1. Al₂MgTe₄ (100) (space group No. 82), against: water: band alignment in G0W0 (on r2SCAN's bands) (remark: about 0.4 eV more on a face of like energy) margin for making hydrogen at pH 7 by G0W0 0.18 eV, limiting margin for splitting neutral water by G0W0 at the most stable face 0.18 eV
2. AlTe (space group C2/m), (20-1) surface: r2SCAN+rVV10 ionization energy 5.2 eV
3. MoTi₄N₆ (space group No. 12): DFT-r2SCAN volume 10 Å³/atom
4. Mg₃Cs₂O₄ (001) (space group No. 72): DFT-r2SCAN semilocal ionisation energy 2.14 eV, semilocal electron affinity -1.84 eV
5. CdCa₁₁O₁₂ (space group No. 123): DFT-r2SCAN energy of formation -3.1 eV/atom
6. ordered Hg₀.₅Zn₀.₅Cl₂ (space group No. 23): r2SCAN+rVV10 volume 26 Å³/atom
7. AlBe₂AgS₄ (space group No. 82), phosphorus replacing sulfur: the study of a defect (r2SCAN, against HSE06's band edges, with one trapped carrier's self-interaction removed) defect's formation energy in mid-gap, under the growth that favours it 1.09 eV
8. Ba₂TeCl₂ (space group No. 139): r2SCAN+rVV10 volume 34 Å³/atom
9. Nb₂BaO₆ (space group No. 55): DFT-HSE06 calculated least direct gap 4.63 eV, calculated band gap with spin-orbit coupling 4.08 eV; vs experimental value: Nb2BaO6 (C2221): band gap = 3.84 eV (powder, diffuse reflectance)
10. AlBe₂CuTe₄ (space group No. 121): r2SCAN+rVV10 bulk modulus 60 GPa
11. Cr₂AgF₇ (space group No. 2): DFT-r2SCAN net moment 0.0 μB/atom
12. SnTbGe (space group No. 63): DFT-r2SCAN (remark: 4f moments left out) net moment 0.0 μB/atom
13. Ti₆TlO₄N₄ (space group No. 2): DFT-r2SCAN volume 12 Å³/atom
14. TlNi₂GeO₇As (space group No. 148): r2SCAN+U largest atomic moment 1.72 μB, magnetisation 0.00 T, lead of parallel spins over the best other order -3 meV per magnetic atom
15. Ag2Mn(CO3)2 (space group R-3): r2SCAN+U+rVV10 shear modulus 13 GPa, Young's modulus 38 GPa
16. Sc4Nb4F27 (space group P-1): DFT-r2SCAN energy above competing phases 30 meV/atom
17. LiTeOF₅ (space group No. 1): r2SCAN+rVV10 volume 12 Å³/atom
18. BaZnPO₄F (space group No. 9): DFT-r2SCAN density 4.71 g/cm³, energy above competing phases 29 meV/atom, cohesive energy 5.19 eV/atom
19. Ga₂ZnZr (112) (space group No. 131): DFT-r2SCAN surface energy 1.3 J/m2
20. NiGaSi (space group P4/mbm): DFT-r2SCAN density 6.59 g/cm³, energy above competing phases 153 meV/atom, cohesive energy 4.28 eV/atom, states at Fermi level 0.34 per eV per atom
21. GaTl₃Te₄ (310) (space group No. 121): r2SCAN+rVV10 surface energy 0.4 J/m2
22. AlNi₁₄Hf (space group No. 123): DFT-r2SCAN net moment 0.4 μB/atom
23. RuCo₂SmB₂ (space group No. 65): DFT-r2SCAN bulk modulus 205 GPa
24. Na₂S₂O₇ (space group No. 15): DFT-r2SCAN volume 12 Å³/atom; vs experimental value: Na2S2O7 (P-1): volume = 12.47 Å³/atom (diffraction)